First-principles data

compound	symmetry	case	theory	remark	magnetization M [μ_B/atom]	lab value
FePtNi2	I4/mmm	-	PBEsol	-	1.14	-
RhNiCuZn	F$\bar{4}$3m, #216	(110) surface, 6.1 Å thick film	PBEsol	-	0.15	-
FeCo3Ga2	P4/mmm	(110) surface, 6.0 Å film	HSE12s	doubtful: the cells may be in different spin or electronic states, so their differences needn't come from the stated change	1.43	-
Mn2FeAs	F-43m	(110) surface, 4.0 Å film	r2SCAN	-	2.38	-
InNiO$_{3}$	Pnma, #62	(100) surface, 10.6 Å thick film	PBEsol	doubtful: two programs disagree under PBEsol	0.07	-
Mn6SiGeC2	I-42m	-	r2SCAN	-	1.47	-
Y3MnAl3Si2	P-62m	-	r2SCAN	not the ground state	0.26	-
MnZnGa$_{4}$O$_{8}$	F$\bar{4}$3m, #216	-	BEEF-vdW	-	0.36	-
MgZr3Co2	P4/mmm	(101) surface, 5.9 Å film	HSE06	-	0.30	-
MnNiGe	Pnma, #62	(001) surface, 14.0 Å thick film	PBEsol	-	1.01	-
La2NiO4	Cmce	-	r2SCAN	-	0.26	-
Fe$_{5}$Pt$_{2}$Pd$_{2}$Ni	P4mm, #99	-	HSE06	-	1.83	-
D019 Fe$_{3}$Ge	P6$_{3}$/mmc, #194	(10$\bar{1}$1) surface, 12.0 Å thick film	WC	-	1.55	-
ScHfRhCo	F$\bar{4}$3m, #216	(110) surface, 4.5 Å thick film	r²SCAN+SOC	-	0.10	-
KRuOCl$_{4}$	C2/m, #12	-	HSE06+D3(BJ)	-	0.14	-
Co$_{8}$N	Fm$\bar{3}$m, #225	(111) surface, 4.1 Å thick film	HSE06	doubtful: the cells may be in different spin or electronic states, so their differences needn't come from the stated change	1.69	-
GdAgSi	P-62m	(10-10) surface, 12.1 Å film	HSE06	-	2.34	-
IrCo$_{2}$Ni$_{2}$Al$_{5}$	P4mm, #99	-	optB86b-vdW+SOC	-	0.11	-
Y$_{3}$MnAl$_{3}$Ge$_{2}$	P$\bar{6}$2m, #189	(10$\bar{1}$0) surface, 17.9 Å thick film	r2SCAN	not the ground state; doubtful	0.29	-
NdZnAsO	P4/nmm, #129	(100) surface, 4.0 Å thick film	HSE06	doubtful: the run may have ended in a false, metastable or unconverged electronic or spin state	0.75	-
Fe$_{4}$Co$_{3}$PtNi$_{2}$	Amm2, #38	-	HISS	-	1.95	-
HfVS$_{2}$Se$_{2}$	C2/m, #12	-	HISS	-	0.19	-
L12 FeNi$_{3}$	-	-	LDA	-	1.20	saturation moment per atom 1.22 μB (single crystal, 300 K, atomically ordered, volume magnetization)
L10 FeNi	P4/mmm, #123	-	LDA	-	1.55	FeNi (alloy, Fm-3m): saturation moment per atom 1.64 μB (magnetic induction)